Benchmark for NaBe2(BO3)F2 (C2)

Volume
- calculated, r²SCAN+rVV10: 10.14 Å³/atom
- calculated, r²SCAN: 10.47 Å³/atom
- expt.: 10.66 Å³/atom (diffraction)